crystal & symmetry & system & theory & remark & result & observed \\
\hline
Nb$_{4}$CN$_{3}$ & Pm & - & DFT (PBE) & - & cell length a 5.367 Å; b-axis lattice constant 3.098 Å; c 6.047 Å; ρ$_{calc}$ 7.352 g/cm³; average nearest-neighbor distance ⟨d$_{NN}$⟩ 2.060 Å; β (conventional cell) 107.0 ° & - \\
PtNiGeSi & Pmn2$_{1}$ & uniaxial ε_[001] = +1.6%, ε$_{⊥}$ = 0 & DFT (PBEsol) & - & theoretical band gap 0.00 eV & - \\
Ni2SSe & R-3m & - & r2SCAN meta-GGA & - & DOS near E$_{F}$ (about ±0.4 eV) 0.679 states/eV per atom & - \\
rock-salt LaSb & Fm-3m & +0.5% biaxial strain in the (001) plane & r2SCAN meta-GGA & without LO-TO splitting & ω$_{max}$(Γ) 119 1/cm & - \\
baddeleyite-type TaNO & - & uniaxial strain ε = -3.6% along [001] & r2SCAN meta-GGA & - & V/N 10.5 Å3/atom & unstrained TaNO (P21/c): volume = 10.66 Å³/atom (diffraction) \\
monoclinic ZrO$_{2}$ & - & uniaxial strain ε = +1% along [001] & SevenNet-0 (machine-learned potential) & - & V/N 12.3 Å3/atom & unstrained ZrO2 (P21/c): volume = 11.72 Å³/atom (diffraction) \\
CoBrCl & - & atomically thin sheet, under an in-plane biaxial strain of +1.5% & DFT (PBEsol) & - & softest optical mode frequency at q = 0 (negative if unstable) -72.89 1/cm & - \\
Cs$_{2}$KVF$_{6}$ & R$\bar{3}$m & - & PBE+U & - & cell length a 6.515 Å; c 16.04 Å & - \\
HfTi2N2O & I4mm & -3% biaxial strain in the (001) plane & DFT-LDA & - & cell length a 2.956 Å; c 13.11 Å; ρ$_{calc}$ 9.222 g/cm³; average nearest-neighbor distance ⟨d$_{NN}$⟩ 2.060 Å; shortest bond length from O to its first coordination sphere 2.101 Å; maximum distance from O to its first-shell neighbors 2.275 Å & - \\
SbTaP2I2 & P-6m2 & at 1.5 GPa & PBE+D3(BJ) & - & relative volume change -3.714 % & - \\
Fe$_{3}$AlH & Pm$\bar{3}$m & uniaxial strain ε = -0.8% along [110] & DFT (PBEsol) & - & V/N 9.6 Å3/atom & - \\
ordered NbAs$_{0.25}$P$_{0.75}$ & C2 & +1.5% biaxial strain parallel to (001) & DFT (PBE) & - & cell length a 4.848 Å; b-axis lattice constant 11.67 Å; c 4.747 Å; ρ$_{calc}$ 6.671 g/cm³; average nearest-neighbor distance ⟨d$_{NN}$⟩ 2.554 Å; shortest bond length from Nb to its first coordination sphere 2.540 Å & - \\
ordered Mg$_{0.5}$Hg$_{0.5}$S & R3m & uniaxial ε_[11$\bar{2}$0] = -2.4%, ε$_{⊥}$ = 0 & GLLB-SC & - & theoretical band gap 1.93 eV & - \\
RbLuAsI & R3m & - & MACE-MPA-0 (machine-learned potential) & - & softest optical mode frequency at q = 0 (negative if unstable) 43.90 1/cm & - \\
CSi$_{7}$ & Amm2 & - & WC & - & theoretical band gap 0.00 eV & - \\
hcp Y & P6$_{3}$/mmc & - & DFT (PBEsol) & - & softest optical mode frequency at q = 0 (negative if unstable) 89.51 1/cm & - \\
NbW$_{3}$S$_{8}$ & P$\bar{6}$m2 & - & GFN1-xTB (tight binding) & - & V/N 16.9 Å3/atom & - \\
GaAl2PAs2 & Cm & -0.75% biaxial strain in the (001) plane & DFT (PBEsol) & - & V/N 21.8 Å3/atom & - \\
ordered AlSe$_{0.5}$S$_{0.5}$ & P$\bar{6}$m2 & - & PBE+D3(BJ) & - & conduction-band effective mass 0.81 m_e & - \\
CrCoTe2 & P-3m1 & - & SevenNet-l3i5 (machine-learned potential) & - & elastic stiffness coefficient c$_{44}$ 36.54 GPa; Voigt-Reuss-Hill Poisson ratio ν$_{VRH}$ 0.334; polycrystalline P-wave velocity 4.031 km/s; polycrystalline shear wave velocity 2.014 km/s; Debye temperature Θ$_{D}$ from the average sound velocity 248.6 K & - \\
Ga$_{6}$AlP$_{3}$As$_{4}$ & R3m & (0001)-plane biaxial strain: +2%, cell clamped out of plane & RPBE & - & conduction-band effective mass 0.17 m_e & - \\
TiWO5 & Pm & - & PET-MAD-S 1.6 (machine-learned potential) & without LO-TO splitting & ω$_{max}$(Γ) 960 1/cm & - \\
Cd3MgZn2O6 & P31m & +1% uniaxial strain along [11-20] & MACE-MPA-0 (machine-learned potential) & - & V/N 14.6 Å3/atom & - \\
cubic CsPbBr$_{3}$ & - & - & DFT (PBE) & - & conduction-band effective mass 0.23 m_e & - \\